* Cu3S2Se (No. 187): LDA average DOS within approximately ±0.4 eV of the Fermi level 0.306 states/eV per atom
* CuAlSn2O6 (No. 146): rigid-ion Morse (force field) C44 52.53 GPa, Poisson's ratio (Voigt–Reuss–Hill average) 0.318, vL (polycrystal) 6.113 km/s, S-wave velocity of the polycrystalline material 3.159 km/s, elastic Debye temperature θD 483.0 K
* WMoS3Se (No. 156): LDA (remark: doubtful: it includes the strain energy of another functional's geometry) E_f -0.97 eV per atom
* rock-salt ScS (No. 225), +4.5% (111) biaxial strain: PET-OMat-S (machine-learned potential) strain-induced change in total energy 25.41 meV atom⁻¹, avg. in-plane stress (+ = tension) 5.427 GPa
* Ba2SrTi3O9 (No. 6), (001) plane strained biaxially by +2.4%, remaining dimensions unchanged: WC average electron effective mass 0.77 m_0
* cristobalite-like BPO4, +2.25% (001) biaxial strain: MACE-MPA-0+D3(BJ) (machine-learned potential) mean atomic volume 10.9 Å³ per atom [experiment: unstrained BPO4 (I-4): volume = 10.38 Å³/atom (diffraction)]
* La2FeAlO6 (No. 123), pressurized to 5 GPa: PBE average DOS within approximately ±0.2 eV of the Fermi level 0.264 states/eV per atom, spin polarization P close to the Fermi level -57.07 %
* ordered Sc0.75Al0.25N (No. 187): PBEsol computed band gap Eg 0.95 eV
* PbSi7C8 (No. 160), (0001) plane strained biaxially by +1%, remaining dimensions unchanged: PBEsol strain-induced change in total energy 3.378 meV atom⁻¹, avg. in-plane stress (+ = tension) 5.046 GPa
* Ge3Si (P63mc): PBEsol lowest zone-center optical phonon frequency (negative if imaginary) 49.49 1/cm
* Heusler TiNi2Al: r2SCAN average DOS within approximately ±0.2 eV of the Fermi level 0.791 states/eV per atom, average Fermi velocity 3.102 10⁵ m/s
* Pb2SbNbO6 (Amm2): PBE mean atomic volume 19.0 Å³ per atom